compound & symmetry & method & remark & result & measured \\
\hline
EuPd2Au & P4/mmm & r²SCAN & - & volume 18.6 Å³/atom & - \\
BiCl$_2$LaO$_2$ & P2$_1$/m, no. 11 & r²SCANh & - & calculated band gap 4.96 eV & - \\
K2LiYP2 & P-4m2 & r²SCANh & - & calculated least direct gap 2.97 eV; density 2.43 g/cm³ & - \\
In$_3$MgZr & P4/mmm, no. 123 & r²SCAN & - & net magnetic moment 0.00 μB/atom & - \\
YMgRuH6 & F-43m & r²SCAN & - & density 4.50 g/cm³; energy above competing phases 49 meV/atom; cohesive energy 3.37 eV/atom; states at Fermi level 0.26 per eV per atom & - \\
Na3Mn2O5 & P-1 & r²SCAN+U & - & density 4.15 g/cm³; energy above competing phases 36 meV/atom & - \\
LiCaFe4As4 & P4/mmm & r²SCAN & - & largest atomic moment 2.80 μB; magnetisation 0.00 T; size of the spin polarisation at Fermi level 0.0 %; lead of parallel spins over the best other order -26.8 meV per magnetic atom & - \\
Bi$_3$K$_3$Mg$_2$Pb & P2/c, no. 13 & r²SCAN+rVV10 & - & volume 35.3 Å³/atom & - \\
AcS$_3$Th & Pnma, no. 62 & r²SCAN+rVV10 & - & formation energy -2.41 eV/atom & - \\
BiClO$_2$Sr & Cmmm, no. 65 & r²SCAN+rVV10 & - & density 6.05 g/cm³; energy above competing phases 34 meV/atom; cohesive energy 4.56 eV/atom & - \\
lutetium oxyselenide & P-3m1, no. 164 & GGA-PBE & - & volume 16.6 Å³/atom & - \\
Cd$_2$CoO$_6$W & P2$_1$/c, no. 14 & r²SCAN+U & - & largest atomic moment 2.62 μB; magnetisation 0.00 T; lead of parallel spins over the best other order -6 meV per magnetic atom & - \\
Sr2CrRuO6 & R-3 & HSE & - & formation energy -2.24 eV/atom & - \\
Ba2Mg(BO3)2 & R-3m & r²SCAN & - & electronic permittivity by r2SCAN 3.27 & - \\
Cl$_4$F$_2$Rb$_2$Ta & C2/m, no. 12 & r²SCAN+rVV10 & - & volume 25.2 Å³/atom & - \\
FeIrO$_6$Sc & P3, no. 143 & r²SCAN+U & - & volume 11.0 Å³/atom & - \\
PbF4 & I41/amd & r²SCAN & - & formation energy -2.06 eV/atom & PbF4 (I4/mmm): formation enthalpy = -225.1 kcal/mol (single crystal, 298 K) \\
BiCdTe$_3$Tl & Cmcm, no. 63 & r²SCAN+rVV10 & - & net magnetic moment 0.00 μB/atom & - \\
silver tellurate & Fddd, no. 70 & GGA-PBE & - & formation energy -0.45 eV/atom & - \\
BaBi$_3$O$_4$Te$_2$ & Amm2, no. 38 & r²SCAN & - & formation energy -1.33 eV/atom & - \\
AuNaTe & P6$_3$/mmc, no. 194 & r²SCAN & - & volume 26.6 Å³/atom & volume = 25.54 Å³/atom (diffraction) \\
CrMn$_2$NaO$_6$ & P6$_3$/m, no. 176 & r²SCAN+rVV10 & the magnetic order is undecided & largest atomic moment 2.47 μB; magnetisation 0.00 T; lead of parallel spins over the best other order -27 meV per magnetic atom & - \\
O$_3$VY & Pnma, no. 62 & r²SCAN+rVV10 & - & largest atomic moment 1.50 μB; magnetisation 0.42 T; lead of parallel spins over the best other order 1 meV per magnetic atom & ordered moment = 1.72 μB (low-temperature perovskite phase (below 75 K), single crystal, for V, neutron diffraction magnetic refinement) \\
F$_7$NiRh & Imma, no. 74 & r²SCAN+U & - & net magnetic moment 0.00 μB/atom & - \\